DFT results

* cesium lead fluoride (Cs2PbF6) in Fm-3m, #225, on the lattice of Cs2SnF6: evGW@r2SCAN calculated band gap 8.6 eV
* rock-salt LaN in Fm-3m, #225, at 6 GPa: DFT-HSE06 (remark: doubtful: the result may have an error that comes from the set-up or the analysis) volume 18 Å³ per atom [experimental value: LaN (Fm-3m) at ambient pressure: volume 18.30 Å³/atom (diffraction)]
* Zn3STe2 in Imm2: Stillinger-Weber (force field) lowest optical phonon at the zone centre (negative if imaginary) 81.00 cm⁻¹
* zirconium vanadium oxide (Zr3VO) in Cmcm, #63, no spin: N12 (remark: doubtful: it includes the strain energy of another functional's geometry) energy relative to the ferromagnetic start 8.65 meV per V atom
* cadmium mercury selenide (CdHg4Se5) in I-4, #82: DFT-PBEsol formation energy -0.3 eV per atom
* LaY2Co2B2O3 in I4/mmm, #139, +1% biaxial strain in the (001) plane, other dimensions held: DFT-r2SCAN calculated band gap 0.0 eV
* Mn-Pt-Pd compound MnPt2Pd8 in C2/m, #12, spins alternating (110) planes: DFT-r2SCAN volume 15 Å³ per atom
* Pb2CdS2Se in Imm2, #44: DFT-PBEsol mean electron effective mass 0.17 electron masses
* yttrium hafnium oxide (Y2HfO5) in Cmcm, #63, -1.2% biaxial strain in the (001) plane: DFT-PBEsol mean electron effective mass 0.50 electron masses
* lithium vanadium sulfide (LiVS2) in C2/m, #12: DFT-PBEsol volume 14 Å³ per atom [experimental value: LiVS2 (P-3m1): volume 15.19 Å³/atom (diffraction)]
* neptunium selenide (Np2Se5) in P4_2/nmc, #137: rVV10 density of states within about 0.4 eV of the Fermi level 1.209 states/eV per atom, spin polarisation near the Fermi level 87.79 %
* Ga5AlN3P3 in Cm, #8: PET-MAD-S 1.6 (machine-learned potential) bulk modulus 120 GPa
* strontium silver antimonide (Sr2AgSb) in Fm-3m, #225: r2SCAN+D3(BJ) volume 31 Å³ per atom
* Hf3C2Sb in P6_3/mmc, #194, +0.75% biaxial strain in the (0001) plane: DFT-r2SCAN density of states within about 0.4 eV of the Fermi level 0.335 states/eV per atom, energy relative to the unstrained cell 1.877 meV/atom, mean in-plane stress, positive in tension 2.490 GPa
* Li2BaPH in Cmcm, #63: SevenNet-0 (machine-learned potential) volume 18 Å³ per atom
* In2AsPO6 in R3m, #160: DFT-PBEsol mean electron effective mass 0.50 electron masses
* niobium titanium oxide (NbTi2O6) in P312, #149: DFT-PBEsol volume 11 Å³ per atom
* Mg-La-Ni-Ga compound MgLaNi2Ga2 in P-3m1, #164: vdW-DF-cx (remark: doubtful: it includes the strain energy of another functional's geometry) formation energy -0.4 eV per atom
* W-Ta-Ni compound W5TaNi2 in P-4m2, #115: PET-OMat-S (machine-learned potential) volume 15 Å³ per atom
* strontium tin telluride (SrSn2Te3) in P-3m1, #164: DFT (LDA) hole mass (harmonic mean over directions) 0.132 m_e, shear modulus (Hill average) 27.10 GPa, Young's modulus (Hill average) 68.14 GPa, elastic constant C11 80.02 GPa, elastic constant C12 20.96 GPa
* Ca5BiPO2 in Cm, #8: DFT-r2SCAN density 3.755 g/cm³, mean distance to the nearest neighbour 2.453 Å, lattice constant a 14.74 Å, lattice constant b 4.581 Å, lattice constant c 6.963 Å, β of the conventional cell 117.3 °
* RaSrCaFeS6 in F-43m, #216, spins alternating (111) planes: DFT-r2SCAN net magnetic moment 0.0 μB per atom
* FePtPdNi5 in P4/mmm: PET-OMat-S (machine-learned potential) elastic constant C44 115.7 GPa, Poisson's ratio (Hill average) 0.310, longitudinal speed of sound in a polycrystal 5.218 km/s, transverse speed of sound in a polycrystal 2.739 km/s, elastic Debye temperature 396.5 K
* La-Cu-Zn compound La3Cu2Zn4 in C2/m, #12, +1.2% shear strain between [100] and [010]: HISS density of states within about 0.2 eV of the Fermi level 0.662 states/eV per atom, energy relative to the unstrained cell 0.136 meV/atom, shear stress 0.188 GPa
* tungsten telluride (WTe2) in P-6m2, #187, -1% biaxial strain in the (0001) plane: DFT (LDA) calculated band gap 0.9 eV [experimental value: WTe2 (Pmn21): band gap 0.07 eV (nanostructure, 1 layer, micro-focus laser ARPES at 30-40 K)]
* Pb3SeO6 in R-3, on the lattice of Ba3SeO6: DD-r2SCANH calculated smallest direct gap 2.929 eV
* Fe3N2 in I4/mmm: DFT-PBEsol density of states within about 0.2 eV of the Fermi level 0.838 states/eV per atom, spin polarisation near the Fermi level -31.40 %, largest spin moment on one atom 2.127 μB
* Fe-Pd-Pt compound FePd3Pt5 in Imm2, #44, spins alternating (001) planes: DFT-r2SCAN (remark: doubtful) energy relative to the ferromagnetic start 77.51 meV per Fe atom
* lithium copper zirconium telluride (LiCu3ZrTe4) in P-43m, #215: HSE03 onset of strong absorption (10 per μm) 2.679 eV, reflectance at 589 nm 27.48 %, refractive index at 589 nm 3.204, extinction coefficient at 589 nm 0.000, refractive index at 193 nm 1.792, extinction coefficient at 193 nm 1.382
* LaSH in P-6m2, #187, at 12 GPa: DFT-PBEsol volume 16 Å³ per atom
* Heusler MnFe2Si, +1% biaxial strain in the (001) plane: DFT-PBEsol orbital moment of the most magnetic element 0.016 μB, energy relative to the unstrained cell 0.171 meV/atom, mean in-plane stress, positive in tension 1.266 GPa
* YScCu2Te4 in P2/m: N12 volume 26 Å³ per atom